DFT results

According to PET-OMat-S (machine-learned potential), orthorhombic PdNi₂AgSn₂ [No. 65] ((100) biaxial strain, ε = +1.6%) has a volume of 18.6 Å³/atom. At the WC level, tetragonal CaZnSi₂N₄ [No. 82] shows a volume of 11.3 Å³/atom. According to r²SCAN, orthorhombic Sr₂AgGa₃ [No. 25] has a volume of 26.0 Å³/atom. At the r2SCAN-L level, cubic Ba₂NiSbO₆ [No. 225] shows a volume of 13.0 Å³/atom. According to GGA-PBEsol, In2S3 [C2/m] has a volume of 22.8 Å³/atom. In the lab, In2S3 (R-3c) shows a volume of 21.83 Å³/atom (diffraction). According to r²SCAN, SrTiO3 [P21/m] (-3% uniaxial strain along [001]) has a volume of 16.1 Å³/atom. In the lab, unstrained SrTiO3 (Pm-3m) shows a volume of 11.91 Å³/atom (diffraction). According to TM, Cd4ZnGa [P4/mmm] has a volume of 19.2 Å³/atom. At the GGA-PBEsol level, BaRh2Zn [C2/m] (remark: doubtful: it relaxed to a cell whose proportions differ from the given one's by over 8%) shows a volume of 22.9 Å³/atom. According to GGA-PBEsol, CuIn3P2Se2 [P-4m2] has a volume of 24.8 Å³/atom. According to PET-OMat-S (machine-learned potential), Heusler YAu2In [Fm-3m] has a volume of 21.3 Å³/atom. As measured, it has a volume of 20.58 Å³/atom (diffraction). According to GGA-PBEsol, wurtzite ZnO [P63mc] (-0.8% biaxial strain in the (10-10) plane) has a volume of 11.7 Å³/atom. Experimentally, unstrained ZnO (P63mc) has a volume of 11.90 Å³/atom (298 K, diffraction). At the HSE level, rhombohedral HgBe₃S₂Te₂ [No. 160] shows a volume of 22.4 Å³/atom. According to r2SCAN+D3(BJ), Sb2S2Se [R-3m] has a volume of 25.2 Å³/atom. According to SevenNet-l3i5 (machine-learned potential), monoclinic Pb₂O₃ (lead sesquioxide) [No. 14] has a volume of 16.3 Å³/atom. In experiments on Pb2O3 (P21/c), the volume is 15.28 Å³/atom (diffraction). According to HSE, orthorhombic ZnGeN2 [Pna21] has a volume of 11.4 Å³/atom. Measurements on it find a volume of 11.40 Å³/atom (diffraction). At the r2SCAN+rVV10 level, tetragonal Hf₂GaBi₃ [No. 115] shows a volume of 23.7 Å³/atom. According to GGA-PBEsol, L12 TiPt₃ [No. 221] (under uniaxial strain of -2% in the [111] direction) has a volume of 14.7 Å³/atom. Experiment gives unstrained TiPt3 (Pm-3m) a volume of 14.80 Å³/atom (diffraction). According to r²SCAN, orthorhombic Sr₂Ta₂O₇ (strontium pyrotantalate) [No. 63] has a volume of 14.0 Å³/atom. In experiments on Sr2Ta2O7 (Cmc21), the volume is 13.84 Å³/atom (diffraction). At the PET-MAD-S 1.6+D3(BJ) (machine-learned potential) level, epsilon-InSe [P-6m2] (-2% uniaxial strain along [0001]) shows a volume of 28.9 Å³/atom. At the r²SCAN level, Sr2NiCuSb2 [P-6m2] shows a volume of 25.7 Å³/atom. According to optPBE-vdW, tetragonal SrIrCoSi₂ [No. 119] has a volume of 17.6 Å³/atom. According to GGA-PBEsol, trigonal CsRbLiRhBr₆ [No. 156] has a volume of 29.9 Å³/atom. At the optPBE-vdW level, tetragonal YRu₂Zn₂C [No. 123] shows a volume of 15.4 Å³/atom. At the rev-vdW-DF2 level, trigonal WMoSSe₃ [No. 156] shows a volume of 19.8 Å³/atom.